Cd2SeTe [R3m], (11-20) surface, 4.5 Å film / PBE+D3 (remark: doubtful: it includes the strain energy of another functional's geometry) / surface energy: 0.33 J/m²
brucite-type H$_2$CdO$_2$, neutral oxygen vacancy defect, under +1% of biaxial strain in the (0001) plane (on the ordered crystal's own axes), 45-atom cell / PBE+D3(BJ) / computed widest gap near the Fermi level: 2.163 eV / computed gap between filled and empty levels: 2.163 eV [experiment: H2CdO2 (P-3m1): band gap = 4.45 eV (nanostructure, 40 nm, optical absorption)]
MoWTe$_4$ [C2/m], sheet, 1 layer / HSE06@PBE / computed band gap: 1.64 eV
Ta$_3$CN$_2$ [Amm2] / PET-OMAD-S (machine-learned potential) / volume: 11.5 Å³ per atom
ReTe2 [Pa-3], (110) surface, 4.6 Å film / DFT-PBE (remark: doubtful: it includes the strain energy of another functional's geometry) / surface energy: 0.57 J/m²
CdK$_2$SiSe$_4$ (100) [I$\bar{4}$], 3.8 Å film / MACE-MPA-0 (machine-learned potential) / surface energy: 0.28 J/m²
AlGaNAs (11$\bar{2}$0) [P3m1], 9.0 Å film / DFT-r2SCAN / surface energy: 0.08 J/m²
dicalcium lead tetraoxide (Ca$_2$PbO$_4$) [Pbam], (010) face, 14.9 Å film / HSE06@PBE / computed smallest direct gap: 2.873 eV
chalcopyrite zinc germanium diarsenide / DFT-PBE / volume: 23.5 Å³ per atom [experiment: volume = 22.40 Å³/atom (diffraction)]
ZrHf (10$\bar{1}$0) [R$\bar{3}$m], 5.4 Å film / PET-OMAD-S (machine-learned potential) / surface energy: 1.63 J/m²
HfZr5 [P6/mmm] / PET-OMAD-S (machine-learned potential) / elastic constant C44: 22.57 GPa / highest zone-centre vibration of the computed cell: 199.9 cm⁻¹ / energy of mixing from Zr and Hf in the P6/mmm structure: -13.42 meV/atom
Ga$_3$PAsSb (11$\bar{2}$0) [P3m1], 4.1 Å film / HSEsol / ionization potential: 5.66 eV